Calculated properties

LiCaBi [P4/nmm] | HSE | calculated Eg (direct): 1.35 eV
CuSiO2F2 [Cmcm] | HSE | calculated bandgap: 4.55 eV
Ti3Al [Fm-3m] | r²SCAN | volume: 16.9 Å^3/atom [lab value: Ti3Al (P63/mmc): volume 16.72 Å³/atom (300 K, diffraction)]
KMnP [P4/nmm] | GGA-PBE | volume: 27.8 Å^3/atom [lab value: volume 23.36 Å³/atom (diffraction)]
Li2Fe3O5 [P1] | PBE+U (remark: the magnetic order is undecided) | largest atom-resolved magnetic moment: 3.89 μB | saturation magnetic polarisation Js: 0.00 T | magnetic energy difference ΔE = E_other − EFM (lowest-energy other order): -43 meV per magnetic atom
NaScSe2 [Cmmm] | r²SCAN | mass fraction released as Se in the first step: 17.5 %
TlI3 [Pmma] | r²SCAN+rVV10 | magnetization M: 0.00 μB per atom
RbGdS2 [R-3m] | r²SCAN | largest atom-resolved magnetic moment: 6.97 μB | saturation magnetic polarisation Js: 0.00 T | magnetic energy difference ΔE = E_other − EFM (lowest-energy other order): -2 meV per magnetic atom